Computed values

compound, space group, case, method, remark, volume [Å³/atom], measured
trigonal Cd6S3Se2Te, "P3m1, trigonal", -1.5% isotropic strain within the (0001) plane, Stillinger-Weber (force field), -, 26.6, -
orthorhombic CdZnO2, "Pmc2_1, orthorhombic", -, GGA-PBE, -, 14.4, -
monoclinic CsHSO4, "P2_1/c, monoclinic", -, PBE+D3(BJ), -, 15.9, volume = 16.34 Å³/atom (diffraction)
huanzalaite (MgWO4), -, -, GGA-PBE, -, 11.3, volume = 11.00 Å³/atom (diffraction)
trigonal Hg2Sb2Te5, "P-3m1, trigonal", -1% isotropic strain within the (0001) plane, PBE+D3(BJ), -, 29.4, -
hexagonal Mo3SnSe8, "P-6m2, hexagonal", -, GFN1-xTB (tight binding), doubtful: it relaxed to a cell whose proportions differ from the given one's by over 8%, 19.9, -
tetragonal Li2BiPO6, "P4/m, tetragonal", under 6 GPa pressure, optB88-vdW, -, 10.9, -
CrMoN3F3, Cm, -, rev-vdW-DF2, -, 14.6, -
rhombohedral PtCu4, "R-3m, rhombohedral", +1% isotropic strain within the (0001) plane, SevenNet-l3i5 (machine-learned potential), -, 13.1, -
tetragonal Ti2PdZn, "P4/mmm, tetragonal", -, GGA-PBE, -, 15.8, -
tetragonal In6GaP5As2, "I4mm, tetragonal", +0.8% isotropic strain within the (001) plane, r²SCAN, -, 21.2, -
Cd4S3Se, Pm, -, PET-OMat-S (machine-learned potential), -, 27.1, -
trigonal Ba2SrSn3O9, "P-3m1, trigonal", -, MACE-MPA-0 (machine-learned potential), -, 14.4, -
orthorhombic Pd3Nb2Se8, "Pbam, orthorhombic", -1.2% isotropic strain within the (010) plane, GGA-PBE, -, 23.9, -
theta-Al2O3, -, uniaxial strain ε = -1.2% along [001], GGA-PBEsol, -, 9.4, unstrained Al2O3 (C2/m): volume = 9.37 Å³/atom (diffraction)
YInAlGaO6, R3, +1% biaxial strain in the (0001) plane, r²SCAN, -, 10.8, -